DFT results

compound	space group	system	experiment	theory	remark	result
LaTaON2	I212121	-	LaTaON2 (alloy, C2/m): band gap 1.9 eV (optical measurement)	hybrid DFT (HSE06)	-	calculated electronic band gap 1.84 eV
Mn$_4$Co	R$\bar{3}$m	-	-	DFT (r2SCAN)	-	compression modulus 96 GPa
Cs$_6$MgSn$_8$	Pa$\bar{3}$	(111) surface	-	DFT (r2SCAN)	-	surface energy per unit area 0.14 J m⁻²
SrMn$_2$Co$_2$Al$_2$Sn$_2$	P4mm	-	-	DFT (r2SCAN)	-	energy gain of the most stable altermagnetic configuration over the lowest non-altermagnetic one -18.6 meV per magnetic atom
ScFe6Ga6	Immm	-	-	DFT (r2SCAN)	-	compression modulus 131 GPa
Sr$_2$YBiSe$_5$	P$\bar{1}$	-	-	DFT (r2SCAN)	-	theoretical density 5.08 g/cm³; decomposition energy (negative if stable) 17 meV atom⁻¹; cohesion energy 4.29 eV/atom
paramontroseite vanadium(IV) oxide	-	-	VO2 (monoclinic M1, P21/c): optical gap 0.6 eV	DFT (r2SCAN)	-	calculated electronic band gap 0.00 eV
ordered Zr$_{0.75}$Ti$_{0.25}$B$_2$	Pmmm	-	-	DFT (r2SCAN)	-	compression modulus 246 GPa
CrP$_2$N$_5$	P2$_1$/c	-	-	HSE06+D3	-	calculated electronic band gap 2.62 eV
SrCuSb$_2$O$_5$	P4/mbm	-	-	DFT (r2SCAN)	-	atomic volume 13.4 Å^3/atom
InGeO	P2/m	-	-	DFT (r2SCAN)	-	atomic volume 19.9 Å^3/atom
rutile-type iron dioxide	-	-	-	r2SCANh	-	calculated minimum direct band gap 2.15 eV; theoretical density 4.89 g/cm³
PdHf$_2$O$_6$	Pca2$_1$	-	-	r2SCAN+rVV10	-	atomic volume 11.1 Å^3/atom
Nb$_3$InBi	R$\bar{3}$m	-	-	r2SCAN+rVV10	-	atomic volume 21.6 Å^3/atom
ZnNiSb$_2$O$_5$	P1	-	-	r2SCAN+U+rVV10	-	ΔE$_f$ -1.38 eV/atom
FeIn$_2$Te$_4$	P$\bar{3}$m1	-	-	r2SCAN+rVV10	-	atomic volume 32.6 Å^3/atom
SrTe	P4/nmm	(001) surface	-	r2SCAN+rVV10	-	surface energy per unit area 0.48 J m⁻²
Ca$_4$HfAs$_4$	Cc	-	-	DFT (r2SCAN)	-	atomic volume 26.6 Å^3/atom
MgSc$_3$GeN$_5$	Pm	-	-	PET-MAD, harmonic, on a structure that the potential relaxed and DFT didn't	-	MLIP-predicted lowest ω$_{opt}$(Γ) (< 0 if imaginary) -107 1/cm; ω$_{max}$(Γ) (MLIP, no LO-TO splitting) 838 1/cm; minimum phonon frequency over cell-doubling q-points with a machine-learned interatomic potential (negative values denote imaginary frequencies) -107 1/cm; largest imaginary phonon frequency from a machine-learning potential (given as negative, 0 if none) -107 1/cm; highest phonon frequency from a machine-learned interatomic potential 838 1/cm
MgB$_2$O$_4$ (magnesium metaborate)	I$\bar{4}$	-	-	G0W0 from r2SCAN	-	calculated difference between the direct and fundamental G0W0 band gaps without excitonic effects 0.30 eV
LiMg$_2$Fe$_3$Te$_6$	P$\bar{3}$1m	double counting: fixed, bands: pbesol, kelvin: 600	-	PBEsol+DMFT at 600 K with a fixed double counting, paramagnetic	-	E$_g$ (DMFT, paramagnetic) 0.0 eV; max. long-lived local moment m$_z$ (DMFT, PM phase) 3.01 μ_B; largest DMFT instantaneous on-site magnetic moment (z component) 3.12 μ_B
Co$_3$O$_2$F$_4$	P4$_2$/mnm	(210) surface	-	DFT (r2SCAN)	may be polar	surface energy per unit area 0.89 J m⁻²
Tl$_2$HgCd$_3$Te$_5$	Pm	-	-	r2SCAN+rVV10	-	G 11 GPa; Young's modulus E 30 GPa
Ge$_3$Se$_4$	P$\bar{1}$	-	-	r2SCAN+rVV10	-	calculated electronic band gap 1.62 eV
Y$_4$TiF$_{16}$	P2$_1$	-	-	hybrid DFT (HSE06)	-	calculated minimum direct band gap 6.85 eV
Mn$_2$Si$_3$O$_8$	P$\bar{1}$	-	-	DFT (r2SCAN)	-	G 22 GPa; Young's modulus E 60 GPa
Fe$_5$Si$_3$	P4/mmm	-	Fe5Si3 (P63/mcm): volume 11.58 Å³/atom (diffraction)	DFT (r2SCAN)	-	atomic volume 10.9 Å^3/atom
Hf$_2$TiNi$_9$	R$\bar{3}$m	-	-	DFT (r2SCAN)	-	G 95 GPa; Young's modulus E 247 GPa
ZnMo$_6$N$_6$	Fm$\bar{3}$m	-	-	DFT (r2SCAN)	-	compression modulus 314 GPa
Cu$_3$VO$_6$	P$\bar{1}$	-	-	DFT (r2SCAN)	-	highest magnetic moment on any atom 0.91 μ_B; magnetisation μ$_{0M}$ 0.16 T; magnetic energy difference ΔE = E$_{other}$ − E$_{FM}$ (lowest-energy other order) -43 meV per magnetic atom
Sb$_4$As$_2$Te$_3$	P$\bar{1}$	-	-	r2SCAN+rVV10	-	ΔE$_f$ -0.06 eV/atom
SrCu$_6$O$_8$	Fm$\bar{3}$m	-	-	DFT (r2SCAN)	-	calculated electronic band gap 0.00 eV